Simulation summary

We ran PET-OMat-S (machine-learned potential) on D022 NbPd3 (space group I4/mmm) (remark: without LO-TO splitting) and found that its top zone-centre optical mode is 196 cm-1. When Al3B2As5 (space group R3m) ((10-10) plane strained biaxially by +2.4%) is calculated with PET-OMat-S (machine-learned potential) (remark: without LO-TO splitting), the top zone-centre optical mode is 628 cm-1. When γ-TeO2 (space group P212121) (-3.6% uniaxial strain along [100], other dimensions held) is calculated with r²SCAN (remark: without LO-TO splitting), the top zone-centre optical mode is 814 cm-1. Experiment gives TeO2 (P41212) a highest zone-centre phonon of 786 cm⁻¹ (at 85 K, by Raman scattering, on a single crystal). When NbPd2 (space group Immm) is calculated with r²SCAN (remark: without LO-TO splitting), the top zone-centre optical mode is 195 cm-1. When MgPbF6 (space group R-3) (lattice fixed to that of CdPbF6) is calculated with GGA-PBEsol (remark: without LO-TO splitting), the top zone-centre optical mode is 540 cm-1. We ran PET-OMat-S (machine-learned potential) on CdZn3O4 (space group R-3m) (remark: without LO-TO splitting) and found that its top zone-centre optical mode is 479 cm-1. When K3InI4 (space group I4/mmm) (uniaxial strain ∥ [100]: +1%) is calculated with r²SCAN (remark: without LO-TO splitting), the top zone-centre optical mode is 111 cm-1. We ran r²SCAN on Mg2SO (space group Cmmm) (strained +3.6% in shear between [010] and [100]) (remark: without LO-TO splitting) and found that its top zone-centre optical mode is 549 cm-1. We ran HSE on V2Os3 (space group I4/mmm) (remark: without LO-TO splitting) and found that its top zone-centre optical mode is 356 cm-1. We ran GGA-PBEsol on AgSnCl3 (space group P1) (remark: without LO-TO splitting) and found that its top zone-centre optical mode is 238 cm-1. We ran r²SCAN on Ni4MgSb (space group C2/m) (lattice fixed to that of Ni4ZnSb) (remark: without LO-TO splitting) and found that its top zone-centre optical mode is 398 cm-1. When NaH3N3C3O3Cl (space group R3m) is calculated with r²SCAN (remark: without LO-TO splitting), the top zone-centre optical mode is 3302 cm-1.